At the PBEsol level, TiSiO4 (space group I41/a) shows a volume per atom of 8.8 Å^3/atom.
At the PET-OMAD-S (machine-learned potential) level, HfScNi4Si4 (space group Cmmm) shows a volume per atom of 13.4 Å^3/atom.
At the r2SCAN+D3(BJ)-ATM level, Sr2LuWO6 (space group C2/m) shows a volume per atom of 13.5 Å^3/atom.
At the r2SCAN level, AgSbSn2 (space group P4/mmm) shows a volume per atom of 24.5 Å^3/atom.
According to r2SCAN, Pb2Ti3O8 (space group C2/m) (biaxially strained by +1.5% in the (010) plane) has a volume per atom of 14.2 Å^3/atom.
According to HSE06, Al4SbAsBi2 (space group I-4) has a volume per atom of 28.8 Å^3/atom.
According to MACE-MPA-0 (machine-learned potential), TaSbO5 (space group P4/n) has a volume per atom of 14.0 Å^3/atom.
At the HISS level, Cu2HgSnS4 (space group I-42m) (under uniaxial strain of +2% in the [110] direction) shows a volume per atom of 21.5 Å^3/atom.
According to HSE06, Ag2SnH6 (space group P-3m1) (remark: doubtful: it relaxed to a cell whose proportions differ from the given one's by over 8%) has a volume per atom of 15.3 Å^3/atom.
At the r2SCAN+rVV10+SOC level, CsRbBr2 (space group R-3m) shows a volume per atom of 43.5 Å^3/atom.
According to r2SCAN, Hf6N2O (space group P-31m) has a volume per atom of 15.3 Å^3/atom.
According to r2SCAN, HfRuIrAl (space group F-43m) has a volume per atom of 15.2 Å^3/atom.
At the r2SCAN level, Ti3C2Ge MAX phase shows a volume per atom of 12.3 Å^3/atom.
At the HISS level, Cu4Zr2Se3S3 (space group Cm) shows a volume per atom of 20.4 Å^3/atom.
At the rVV10 level, CClN (space group Pmmn) (at 6 GPa) shows a volume per atom of 14.8 Å^3/atom. As measured, CClN (Pmmn) at ambient pressure has a volume of 21.63 Å³/atom (diffraction).
According to r2SCAN+D3(BJ), GeSiC2 (space group R3m) (at 20 GPa) has a volume per atom of 10.6 Å^3/atom.
According to BEEF-vdW, IrGa (space group Pnma) has a volume per atom of 15.5 Å^3/atom. Experiment gives IrGa (Pm-3m) a volume of 13.55 Å³/atom (diffraction).
According to OFR2, BaAgN2 (space group P4/mmm) has a volume per atom of 17.0 Å^3/atom.
According to r2SCAN+SOC, HfTiVInC (space group Pmmm) has a volume per atom of 15.6 Å^3/atom.
According to MACE-MPA-0+D3(BJ) (machine-learned potential), InGaTe3 (space group P21/m) has a volume per atom of 32.6 Å^3/atom.
According to r2SCAN, BeCd4S4Se (space group R3m) has a volume per atom of 23.8 Å^3/atom.
At the PET-OMAD-S (machine-learned potential) level, Zr2MoC2N (space group P-3m1) shows a volume per atom of 11.5 Å^3/atom.
At the HSE06 level, Zr2Ir3Cd2 (space group R-3m) shows a volume per atom of 18.8 Å^3/atom.
At the LDA level, Mg5TaO6 (space group C2/m) (remark: doubtful: a missing or small moment may come from starting with too little spin, or none) shows a volume per atom of 9.6 Å^3/atom.
At the r2SCAN+rVV10 level, Cu2MnSiSe4 (space group I-42m) (biaxially strained by -0.8% in the (001) plane) shows a volume per atom of 21.2 Å^3/atom.
At the PBEsol level, Cs2HgSe (space group Fm-3m) shows a volume per atom of 37.5 Å^3/atom.
At the SG4 level, Cd3Mg2S4Se (space group R3m) shows a volume per atom of 24.5 Å^3/atom.
According to r2SCAN, layered hexagonal MgMoN2 (under uniaxial strain of -1% in the [0001] direction) has a volume per atom of 9.6 Å^3/atom. Experiment gives unstrained MgMoN2 (P63/mmc) a volume of 9.68 Å³/atom (298 K, diffraction).
According to HSE06, Ga5AlN4Sb2 (space group P3m1) has a volume per atom of 16.2 Å^3/atom.
At the PBEsol level, SrMoF6 (space group P312) (-0.8% biaxial strain in the (11-20) plane) shows a volume per atom of 16.9 Å^3/atom.
According to PET-OMat-S (machine-learned potential), Hg3Zn3S4Te2 (space group Cm) has a volume per atom of 26.5 Å^3/atom.
At the r2SCAN+rVV10 level, V4AlMo3 (space group Fmmm) shows a volume per atom of 14.2 Å^3/atom.